Calculated properties

Compound; Space group; Theory; Volume per atom [Å3/atom]; lab value
tetradymite-type Sb2SeTe2; -; HSE06+D3(BJ); 28.7; volume = 30.32 Å³/atom (302 K, diffraction)
zinc-blende SiGe; F-43m; GFN1-xTB (tight binding); 23.1; -
Sc6Mg2NO; Fm-3m; WC; 17.8; -
Ti2Si3; P63/mmc; PET-OMat-S (machine-learned potential); 16.5; -